Calculated properties

compound; space group; system; experiment; method; remark; result
In3GaSe3S; -; two-dimensional (2D) nanosheet, biaxial strain ε∥ = +0.75%; -; HSE06; -; ionisation energy 6.43 eV
Ag7In3; P3m1; -; -; PBE+D3(BJ); -; density of states within about 0.2 eV of the Fermi energy 0.333 states/eV per atom
Sb; Pm-3m; started as Pm-3m; volume 31.55 Å³/atom (diffraction); rev-vdW-DF2; -; volume 29.8 Å3/atom
In4AlSbPAs5; Cm; -; -; HSE06@PBE; -; computed band gap 0.42 eV
tetragonal ScGa2AlN4; P-42m; -; -; PBEsol; -; compression modulus 176 GPa
monoclinic Sr2ZnTeO6; C2/m; +1.5% biaxial (001) strain at constant perpendicular cell length; -; PBEsol; -; "average nearest-neighbor distance 2.080 Å; min. Sr–1NN distance 2.520 Å; longest Sr bond length in the first coordination shell 2.643 Å"
monoclinic InGa2Al3N6; Cm; biaxial ε∥ = -1.2%, (010) plane; -; PBE; -; CBM effective mass 0.22 m_0
SiGe; P-3m1; +3% biaxial strain in the (0001) plane; -; PBE; -; perpendicular strain ε⊥ along the (0001) normal -0.804 %
trigonal CdSiCS; P3m1; -; -; PBE; -; lowest ω_opt(Γ) (< 0 if imaginary) 82.40 1/cm
tetragonal Mg6AuPd; P4/mmm; -; -; PBEsol; -; E_form -0.34 eV atom⁻¹
MgAg2SiS4; I-4; -; -; SevenNet-0 (machine-learned potential); -; E_form -0.65 eV atom⁻¹
monoclinic HfPtS4; P2/m; biaxial ε∥ = -1.2%, (100) plane; -; rev-vdW-DF2; -; "harmonic average of the effective mass of holes over crystal directions 0.590 m_0; strain energy 2.824 meV per atom; mean in-plane stress (negative in compression) -1.798 GPa"
orthorhombic Fe2CoPt2Ni3; Pmm2; -; -; PBEsol; -; volume 11.9 Å3/atom
Ru3Pt; Pmm2; -; -; MACE-MPA-0 (machine-learned potential); -; volume 14.1 Å3/atom
CeRh2P2; P4/nmm; -; -; PBEsol; doubtful; density of states within about 0.2 eV of the Fermi energy 0.876 states/eV per atom
trigonal InGaPAs; P3m1; -; -; LDA; -; volume 23.5 Å3/atom
Mg3ZnSe4; P-43m; -; -; r2SCAN; -; computed Eg (direct) 2.805 eV
TiSn2S6; -; sheet, +2.25% biaxial strain in its plane; -; PBE; -; electron affinity χ 5.93 eV
L12 PtNi3; Pm-3m; under 6 GPa pressure; -; PBE; without LO-TO splitting; ω_max(Γ) 264 1/cm
orthorhombic NaLiTa2O6; Pmm2; -; -; SevenNet-0+D3(BJ) (machine-learned potential); -; volume 12.5 Å3/atom
monoclinic WMoS2Se2; Cm; shear strain of +3.6% between the [010] and [001] directions; -; PBE+D3(BJ); -; ε(0) 13.6
CdAs2O6; P-31m; -1.5% biaxial strain in the (0001) plane; -; PBEsol; -; "strain energy 6.810 meV per atom; mean in-plane stress (negative in compression) -6.279 GPa"
CdZnSeTe; P3m1; +1.6% uniaxial strain along [11-20]; -; SevenNet-0 (machine-learned potential); without LO-TO splitting; ω_max(Γ) 178 1/cm
trigonal NbSSe; P-3m1; -; -; GFN1-xTB (tight binding); -; density of states within about 0.2 eV of the Fermi energy 1.517 states/eV per atom